DFT results

CrFe4V5 (space group P4/mmm, tetragonal) was studied in r²SCAN, where its calculated band gap equals 0.00 eV.

AgP2Se6 (space group C2/c) was studied in HSE, where its calculated band gap equals 0.00 eV.

Within HSE, MgCdSeS (space group P3m1) is found to have a calculated band gap of 2.42 eV.

When MoSe0.5S1.5 (alloy, P63/mmc) is measured, the optical gap is 1.79 eV (1 layer, photoluminescence). ordered MoSe0.5S1.5 (space group P-6m2, hexagonal) was studied in GW (G0W0@r²SCAN), where its calculated band gap equals 1.25 eV.